Calculated properties

Task: estimate the DFT-PBEsol result for Ti3Cr5 (Im-3m).
Answer: lattice constant a 5.889 Å, density 6.562 g/cm³, mean distance to the nearest neighbour 2.550 Å and mean distance from Cr to its 8 nearest neighbours 2.550 Å

Task: estimate the DFT-PBEsol result for Co substituting for Cr in MgCr2Te4 (I41/amd) (1 in 8).
Answer: lattice constant a 8.077 Å, lattice constant c 11.39 Å, mean distance from the doped site to its 6 nearest neighbours 2.584 Å and change in volume per atom -1.500 %

Task: estimate the DFT-PBEsol result for a (10-10) film of LiTl2TiCl6 (about 12 Å thick (on the ordered crystal's own axes)).
Answer: lattice constant a 5.977 Å, lattice constant b 6.866 Å, mean distance to the nearest neighbour 2.545 Å and height between the outermost atoms 9.819 Å

Task: estimate the DFT-r2SCAN result for an indium-for-scandium substitution (site 2 of 2) in scandium sulfide (Sc2S3) (Fddd, orthorhombic) (1 in 16).
Answer: lattice constant a 7.427 Å, lattice constant b 10.46 Å, lattice constant c 22.14 Å, mean distance from the doped site to its 6 nearest neighbours 2.625 Å and change in volume per atom 0.649 %

Task: estimate the DFT-r2SCAN result for Ta substituting for Nb in Nb2O3 (C2/c) (25% Ta).
Answer: lattice constant a 9.350 Å, lattice constant b 5.237 Å, lattice constant c 5.171 Å, mean distance from the doped site to its 6 nearest neighbours 2.122 Å and change in volume per atom -0.003 %

Q: What does DFT-r2SCAN give for the Ta-Fe-Cu compound Ta4FeCu (P4/mcc, tetragonal)?
A: The lattice constant a is 6.166 Å and the lattice constant c is 4.992 Å.

Task: estimate the DFT-PBEsol result for a zinc-for-nickel substitution (site 2 of 5) in V-Ni-Ga compound VNi12Ga3 (P4/mmm, tetragonal) (8.33% Zn).
Answer: lattice constant a 3.585 Å, lattice constant c 13.78 Å, mean distance from the doped site to its 12 nearest neighbours 2.507 Å and change in volume per atom 1.419 %

Q: What does DFT-HSE06 give for a sheet of CdClI?
A: The lattice constant a is 4.142 Å, the lattice constant b is 6.975 Å and the height between the outermost atoms is 3.572 Å.

Task: estimate the DFT-r2SCAN result for the Sr-Au-In compound SrAu2In (P63/mmc, hexagonal).
Answer: lattice constant a 4.768 Å and lattice constant c 10.10 Å

Q: What does DFT-r2SCAN give for Y8CTe3S3 (R-3m)?
A: The lattice constant a is 7.984 Å and the lattice constant c is 20.98 Å.

Q: What does DFT-r2SCAN give for a molybdenum-for-niobium substitution (next to 2 As and 4 P) in ordered Ta0.25Nb0.75As0.5P0.5 (P1, triclinic) (1 in 9)?
A: The lattice constant a is 3.377 Å, the lattice constant b is 6.233 Å, the lattice constant c is 6.808 Å, the mean distance from the doped site to its 6 nearest neighbours is 2.546 Å and the change in volume per atom is -0.873 %.

Q: What does DFT-r2SCAN give for a calcium-for-zirconium substitution in barium zirconium oxide (BaZrO3) (I4/mcm, tetragonal) (8.33% Ca)?
A: The lattice constant a is 5.972 Å, the lattice constant c is 8.462 Å, the mean distance from the doped site to its 6 nearest neighbours is 2.254 Å and the change in volume per atom is 1.514 %.

Q: What does DFT-r2SCAN give for strontium iridium indium antimonide (Sr2Ir4InSb3) (P-4m2, tetragonal)?
A: The lattice constant a is 4.458 Å and the lattice constant c is 11.02 Å.

Q: What does DFT-r2SCAN give for the Zr-Ni-Au-Al compound Zr2NiAu3Al2 (P3m1, trigonal)?
A: The lattice constant a is 4.354 Å and the lattice constant c is 8.513 Å.

Q: What does DFT-r2SCAN give for a zirconium-for-niobium substitution in Nb-Pt compound NbPt (P4/mmm, tetragonal) (1 in 16)?
A: The lattice constant a is 2.810 Å, the lattice constant c is 4.116 Å, the mean distance from the doped site to its 12 nearest neighbours is 2.876 Å and the change in volume per atom is 0.598 %.

Task: estimate the DFT-r2SCAN result for La3Y6In9Bi2Te16 (P1) (middle pair).
Answer: lattice constant a 10.51 Å, lattice constant b 10.50 Å, lattice constant c 13.09 Å and shortest distance between the two Bi atoms 4.864 Å

Task: estimate the DFT-r2SCAN result for a cadmium-for-aluminum substitution in La-Y-Al compound LaYAl2 (P4/mmm, tetragonal) (1 in 16).
Answer: lattice constant a 3.722 Å, lattice constant c 7.408 Å, mean distance from the doped site to its 13 nearest neighbours 3.396 Å and change in volume per atom 0.724 %

Task: estimate the DFT-r2SCAN result for Ag1 Cu2 P1 S4 (Pmn21, orthorhombic).
Answer: lattice constant a 7.630 Å, lattice constant b 6.270 Å and lattice constant c 6.175 Å
In the lab, it shows a = 7.632, b = 6.292, c = 6.176 Å (single crystal, 293 K, single-crystal X-ray diffraction, on the paper's own axes).

Q: What does DFT-r2SCAN give for a cobalt-for-platinum substitution in Mn-Pt-Sn compound MnPt2Sn4 (R-3m, rhombohedral) (1 in 8)?
A: The lattice constant a is 4.340 Å, the lattice constant c is 27.36 Å, the mean distance from the doped site to its 8 nearest neighbours is 2.653 Å and the change in volume per atom is -1.592 %.

Q: What does DFT-PBEsol give for wolframite-type MgWO4 (P2/c, monoclinic)?
A: The lattice constant a is 4.689 Å, the lattice constant b is 5.682 Å, the lattice constant c is 4.933 Å, the density is 6.877 g/cm³, the mean distance to the nearest neighbour is 1.882 Å and the β of the conventional cell is 90.59 °.
Experiment gives MgWO4 (P2/c) a = 4.688 Å (single crystal, 293 K, single-crystal X-ray diffraction, on the paper's own axes) and a density of 6.8 g/cm³ (monoclinic).

Task: estimate the DFT-r2SCAN result for an antimony-for-selenium substitution in Ag2 Cd1 S3 Se1 Si1 (Cm, monoclinic) (1 in 4).
Answer: lattice constant a 8.100 Å, lattice constant b 7.832 Å, lattice constant c 7.087 Å, mean distance from the doped site to its nearest neighbour 2.540 Å and change in volume per atom 0.939 %

Q: What does DFT-r2SCAN give for a calcium-for-titanium substitution in tetragonal SrTiO3 (1 in 8)?
A: The lattice constant a is 5.578 Å, the lattice constant c is 7.979 Å, the mean distance from the doped site to its 6 nearest neighbours is 2.180 Å and the change in volume per atom is 4.159 %.

Q: What does DFT-r2SCAN give for the Sc-Hf-Rh compound Sc2HfRh9 (P4/mmm, tetragonal)?
A: The lattice constant a is 3.906 Å and the lattice constant c is 11.70 Å.

Task: estimate the DFT-r2SCAN result for the Ca-Pd-Ag compound Ca3Pd2Ag (P4/mmm, tetragonal).
Answer: lattice constant a 3.549 Å, lattice constant c 10.81 Å, density 5.379 g/cm³, mean distance to the nearest neighbour 3.058 Å and shortest distance between two atoms 3.026 Å

Q: What does DFT-PBEsol give for a gold-for-palladium substitution (site 4 of 4) in La-Pd-In compound LaPd8In2 (P-1, triclinic) (1 in 24)?
A: The lattice constant a is 4.150 Å, the lattice constant b is 6.512 Å, the lattice constant c is 7.488 Å, the mean distance from the doped site to its 12 nearest neighbours is 2.901 Å and the change in volume per atom is 0.527 %.

Q: What does DFT-PBEsol give for the V-Pd compound V5Pd7 (C2/m, monoclinic)?
A: The lattice constant a is 8.586 Å, the lattice constant b is 3.784 Å and the lattice constant c is 10.75 Å.

Task: estimate the DFT-r2SCAN result for scandium aluminum silicide (Sc2AlSi2) (P4/mbm, tetragonal).
Answer: lattice constant a 6.582 Å and lattice constant c 4.000 Å

Task: estimate the DFT-r2SCAN result for a platinum-for-gold substitution (8-fold site) in Ba-La-Au compound Ba3LaAu4 (P4/mmm, tetragonal) (1 in 16).
Answer: lattice constant a 3.921 Å, lattice constant c 15.73 Å, mean distance from the doped site to its 8 nearest neighbours 3.357 Å and change in volume per atom -0.660 %

Q: What does DFT-HSE06 give for Sb substituting for O in Si2N2O (Cmc21) (25% Sb)?
A: The lattice constant a is 9.402 Å, the lattice constant b is 5.516 Å, the lattice constant c is 4.832 Å, the mean distance from the doped site to its 2 nearest neighbours is 2.463 Å and the change in volume per atom is 5.372 %.

Q: What does DFT-r2SCAN give for the Ti-Mo-Al compound Ti2MoAl (P4/mmm, tetragonal)?
A: The lattice constant a is 3.248 Å and the lattice constant c is 6.084 Å.

Q: What does DFT-HSE06 give for ordered BeSn0.5Ge0.5P2 (I-4, tetragonal)?
A: The lattice constant a is 5.279 Å and the lattice constant c is 10.62 Å.

Q: What does DFT-r2SCAN give for an oxygen-for-nitrogen substitution (site 1 of 2) in scandium zirconium nitride (ScZr5N6) (C2/m, monoclinic) (1 in 18)?
A: The lattice constant a is 5.595 Å, the lattice constant b is 9.702 Å, the lattice constant c is 5.600 Å, the mean distance from the doped site to its 6 nearest neighbours is 2.359 Å and the change in volume per atom is 0.047 %.